Simulation summary

Within rVV10, zirconium silicon sulfide (P4/nmm) is found to have a mean atomic volume of 17.5 Å^3/atom. Measurements on it find a volume of 16.86 Å³/atom (diffraction). szomolnokite (FeSO4·H2O) was studied in HSE06, where its heat of formation equals -1.42 eV per atom. When it is measured, the formation enthalpy is -297.3 kcal/mol for FeSO4(H2O) (szomolnokite). 3R-LaCuO2 was studied in AM05, where its mean atomic volume equals 17.8 Å^3/atom. Experimentally, it has a volume of 18.10 Å³/atom (diffraction). α-Zr (P63/mmc) was studied in r2SCAN, where its lattice constant a equals 3.246 Å and its c equals 5.153 Å. Experiment gives it a = 3.23, c = 5.13 Å (hexagonal).